- Co3O2(BO3) (Pbam): r2SCAN+U electron mass (along b) 0.85 m_e, electron mass (along c) 4.1 m_e, electron mass (along a) 4.3 m_e
- V12IrGe3 (Pmmm): DFT-r2SCAN width of hyperbolic range 0.00 eV, mean interband ε2 from 800 to 2500 nm 60
- PtGa3 intermetallic (Cmcm, No. 63): DFT-r2SCAN formation energy -0.45 eV per atom
- iron trifluoride (C2/m, No. 12): r2SCAN+U+rVV10 volume 13.2 Å³ per atom [experiment: FeF3 (R-3c): volume = 12.98 Å³/atom (diffraction)]
- C6H11N3O3 (P2_1, No. 4): DFT-r2SCAN r2SCAN gap without the coupling 4.99 eV
- BaPdAl intermetallic (Pbcm, No. 57): DFT-r2SCAN colour CIELAB (L*) 81, colour CIELAB (a*) -2, colour CIELAB (b*) 9, colour CIELAB (C*) 9
- scandium niobium ruthenium boride (Sc2NbRu5B2) (P4/mbm, No. 127): DFT-r2SCAN mean interband ε2 from 800 to 2500 nm 33
- zirconium tin germanide (Zr5Sn3Ge) (P6_3/mcm, No. 193): DFT-r2SCAN mean Bader basin volume (Zr) 16.7 Å³, mean Bader basin volume (Sn) 29.3 Å³, mean Bader basin volume (Ge) 21.9 Å³
- F3H2Hg (P2_1/m, No. 11): r2SCAN+rVV10 interband ε2 (3 eV) 0.06, interband ε2 (5 eV) 1.8
- Nb5Sb (Cmmm): DFT-r2SCAN plasma frequency 3.59 eV, rms Fermi velocity 3.31 ×10⁵ m/s, resistivity times mean free path 14.6 ×10⁻¹⁶ Ω m², lowest plasma frequency 3.21 eV, highest plasma frequency 4.25 eV, resistivity times mean free path along best axis 11.5 ×10⁻¹⁶ Ω m²
- Na10Se4S (I4/m): r2SCAN+rVV10 electron density of states mass 0.27 m_e, effective density of conduction states at 300 K 3.5e+18 per cm³, distance to the next conduction band 1.84 eV, hole mass 2.9 m_e, hole density of states mass 10 m_e, effective density of valence states at 300 K 8.2e+20 per cm³
- BaLaCu2As2 (P-3m1): DFT-r2SCAN unscreened plasma energy of free electrons 2.34 eV, least unscreened plasma energy over polarisations 0.71 eV, lowest plasmon 12.38 eV, sunlight absorbed by an opaque piece 61 %, daylight through a 10 nm film 30 %, width of hyperbolic range 0.00 eV